Calculated properties

Crystal & Space group & Case & Functional & Remark & Result & observed \\
\hline
Ge8SSe6Te & P1 & neutral Se vacancy (site 2 of 6), 32-atom cell, from the pure elements & PET-OMat-S (machine-learned potential) & - & E_form 2.08 eV & - \\
Ti8In & I4/mmm & (001) slab, film 7.8 angstroms in thickness & HISS & - & electronic DOS in a window of about ±0.2 eV centered on the Fermi energy 0.666 states/eV per atom & - \\
Ta2NbWC2 & P3m1 & (11-20) slab, film 7.7 angstroms in thickness & DFT (r2SCAN) & - & electronic DOS in a window of about ±0.2 eV centered on the Fermi energy 0.631 states/eV per atom & - \\
Ti2NbAl5 & I4/mmm & In substituting for Al (next to 8 Al and 4 Nb), 1 in 25 & AM05 & - & electronic DOS in a window of about ±0.4 eV centered on the Fermi energy 0.621 states/eV per atom & - \\
PrAu2Si2 & I4/mmm & - & DFT (PBEsol) & doubtful & electronic DOS in a window of about ±0.2 eV centered on the Fermi energy 1.763 states/eV per atom & - \\
Ni3CN & Cmcm & - & DFT (PBEsol) & - & formation energy from the elements 0.33 eV atom⁻¹ & - \\
ZrTa3Nb4 & P4/mmm & point defect V_{Zr}[0], 32-site supercell & r2SCAN+D3(BJ)-ATM+SOC & - & electronic DOS in a window of about ±0.4 eV centered on the Fermi energy 1.206 states/eV per atom & - \\
InGa2AlAs4 & Pm & point defect V_{As}[0] (next to 2 Al, 1 Ga and 1 In), 32 atoms per supercell, pure elements as reference & revTPSS & doubtful: it includes the strain energy of another functional's geometry & E_form 2.81 eV & - \\
Y4RuCu2Zn & R-3m & - & optB88-vdW & - & electronic DOS in a window of about ±0.4 eV centered on the Fermi energy 0.694 states/eV per atom & - \\
Pt4Si & P4/nmm & - & HSEsol & - & calculated VBM–CBM gap 0.00 eV & - \\
InGa2Al3P6 & C2 & - & PET-OMAD-S (machine-learned potential) & - & lowest ω_opt(Γ) (< 0 if imaginary) 76.62 cm⁻¹ & - \\
LuBi3O6 & R-3 & point defect S_{O} (4-fold site), 1 out of 24 & hybrid DFT (HSE06) & - & calculated largest spacing between adjacent energy levels near the Fermi level 3.097 eV; calculated HOMO-LUMO energy gap ΔEHL 3.097 eV & - \\
HfTeH2 & R3m & point defect I_{Te}, 1 out of 16 & r2SCAN+rVV10 & doubtful & substitution energy 0.71 eV & - \\
RbBe4As3 & P4/mmm & point defect V_{As}[0] (4-fold site), 32-site supercell & DFT (r2SCAN) & - & net spin magnetization integrated over the cell 0.926 Bohr magnetons; max. atomic spin moment ms 0.089 Bohr magnetons & - \\
KSrBi & P63/mmc & (10-10) slab, film 15.3 angstroms in thickness & WC & - & surface energy 0.90 J/m² & - \\
Ta5Mo2 & I4/mmm & (100) slab, film 8.1 angstroms in thickness & hybrid DFT (HSE06) & - & electronic DOS in a window of about ±0.2 eV centered on the Fermi energy 0.627 states/eV per atom & - \\
Zn2Al3 & P-3m1 & - & DFT (r2SCAN) & - & volume per atom 15.5 Å³/atom & - \\
Rh5Sn & Cmmm & - & DFT (PBEsol) & - & electronic DOS in a window of about ±0.4 eV centered on the Fermi energy 1.173 states/eV per atom & - \\
In2Ti2O7 & C2/m & (110) slab, film 5.2 angstroms in thickness & WC & doubtful: it includes the strain energy of another functional's geometry & surface energy 1.01 J/m² & - \\
beta-Sr2GeN2 & - & - & DFT (r2SCAN) & - & volume per atom 18.8 Å³/atom & Sr2GeN2 (P42/mbc): volume 18.74 Å³/atom (diffraction) \\
ThRhSb & F-43m & (110) surface, 4.7 Å film & HSEsol & - & calculated minimum direct band gap 1.110 eV & - \\
Zr3Co2PdAl3 & P-62m & - & vdW-DF-cx & doubtful: it includes the strain energy of another functional's geometry & formation energy from the elements -0.65 eV atom⁻¹ & - \\
Ti2Ni3 & Cmcm & point defect Pt_{Ni} (next to 7 Ni and 5 Ti), x_Pt = 16.7% & DFT-LDA & - & electronic DOS in a window of about ±0.4 eV centered on the Fermi energy 0.846 states/eV per atom & - \\
PdF3 & P321 & (10-10) surface, 10.9 Å film & DFT (PBEsol) & - & vacuum work function 7.97 eV & - \\
ZrI2 & - & point defect V_{I}[0] (site 1 of 2) in a sheet, 36-site supercell & DFT (PBEsol) & - & CBM depth below vacuum 3.67 eV & - \\
CuAgAl12 & C2/m & - & EAM (force field) & - & G_Hill 30.38 GPa; VRH Young's modulus 81.54 GPa; max. Γ phonon freq. (computed cell) 307.5 cm⁻¹; mixing enthalpy with respect to R-3m AgAl6 and R-3m CuAl6 0.380 meV atom⁻¹; Poisson's ratio (Voigt–Reuss–Hill average) 0.342; isotropic aggregate VP 5.928 km/s & - \\
InGa4AlP4Sb2 & Cm & - & PET-MAD-S 1.6 (machine-learned potential) & - & formation energy from the elements -0.34 eV atom⁻¹ & - \\
IrPd3As8 & R-3 & - & r2SCAN+SOC & doubtful: it includes the strain energy of another functional's geometry & formation energy from the elements -0.39 eV atom⁻¹ & - \\
Cd4ZnSTe4 & Cm & point defect As_{Te} (site 2 of 4), 1 out of 12 & r2SCAN+SOC & doubtful: it includes the strain energy of another functional's geometry & substitution energy 1.43 eV & - \\
VMoIr6 & P-6m2 & - & hybrid DFT (HSE06) & - & formation energy from the elements -0.50 eV atom⁻¹ & - \\
Y4SnC2Bi & P-6m2 & point defect V_{Y}[0] (site 1 of 2), 32-site supercell & hybrid DFT (HSE06) & - & electronic DOS in a window of about ±0.4 eV centered on the Fermi energy 0.334 states/eV per atom & - \\
NbRu3 & I4/mmm & - & SOGGA & doubtful: it includes the strain energy of another functional's geometry & formation energy from the elements -0.06 eV atom⁻¹ & - \\